DFT results

r²SCAN gives C1 Mn2 Ti3 V1 (F4̄3m) a computed band gap of 0.00 eV. HSE06 gives Bi1 Ga1 O3 (Pc) a computed band gap of 3.42 eV. r2SCANh gives C2 Ca1 (P2) a computed band gap of 1.61 eV. r²SCAN predicts that Cu4MgO3 (P-4m2) has a computed band gap of 0.00 eV. r²SCAN gives C2 Re1 Y2 (Pnma) a computed band gap of 0.00 eV. r2SCAN+U predicts that Al1 Fe3 Na4 O8 (P1) has a computed band gap of 3.62 eV. GGA-PBEsol predicts that Ta3Ru4Ge (Im-3m) has a computed band gap of 0.00 eV. r²SCAN gives B1 Sc9 (R3̄m) a computed band gap of 0.00 eV. G0W0 with spin-orbit coupling predicts that ordered TlSbSe₀.₅S₁.₅ (P1̄) has a computed band gap of 0.81 eV. r²SCAN gives Ho1 O4 V1 (I4₁/a) (remark: 4f levels left out) a computed band gap of 3.09 eV. Measurements on Ho1 O4 V1 (I41/amd) find a band gap of 3.79 eV (optical absorption). HSE06 predicts that Ge1 Ir1 Na2 O6 (P2₁/c) has a computed band gap of 1.59 eV. HSE06 gives Sc2Te (P63/mmc) a computed band gap of 0.00 eV. HSE06 gives Al5 O12 Sc3 (Ia3̄d) a computed band gap of 5.84 eV. r²SCAN gives Fe1 Ga1 Po2 (P2/c) a computed band gap of 0.22 eV. r²SCAN predicts that Ag2 Mg1 O2 (P1̄) has a computed band gap of 0.13 eV. GW (G0W0@r2SCAN) gives O5 V2 (Cmcm) a computed band gap of 2.95 eV. When O5 V2 (orthorhombic layered (Pmmn)) is measured, the optical gap is 2.3 eV (single crystal, 300 K, transmission EELS). r²SCAN gives B19 Ba3 O7 (C2) a computed band gap of 0.19 eV. evGW0 predicts that La1 O19 Ta7 (P6̄c2) has a computed band gap of 5.23 eV. r²SCAN predicts that Mn1 Pd2 (P4/mmm) has a computed band gap of 0.00 eV. r²SCAN gives B1 Co6 Ir2 (P4₂/m) a computed band gap of 0.00 eV. DD-RSH-CAM with spin-orbit coupling predicts that As2 Ba1 O6 (Fd3̄m) has a computed band gap of 4.70 eV. r²SCAN gives Pt2Au2IrO5 (P2/m) a computed band gap of 0.00 eV. r²SCAN gives YZn2MoO6 (Pca21) a computed band gap of 0.00 eV. HSE06 gives RbRaAs (Pnma) a computed band gap of 1.05 eV. r2SCAN+rVV10 predicts that As1 La4 O2 (P3) has a computed band gap of 0.00 eV. DD-RSH-CAM with spin-orbit coupling predicts that Ba2 Li2 O3 (I4/mmm) has a computed band gap of 4.77 eV. HSE06 predicts that Mg1 Se3 V2 (P6₃/mmc) has a computed band gap of 2.57 eV. r²SCAN predicts that Au1 O4 Ta1 (P2/c) has a computed band gap of 1.22 eV. HSE06 predicts that Gd1 La2 O4 (P3̄m1) has a computed band gap of 1.28 eV. HSE06 gives O7 Tc1 V2 (Pa3̄) a computed band gap of 1.87 eV. HSE06 predicts that F14 O28 P10 Zr5 (C2/m) has a computed band gap of 6.09 eV. DD-RSH-CAM with spin-orbit coupling gives Li1 Lu1 O2 (Pnma) a computed band gap of 7.73 eV.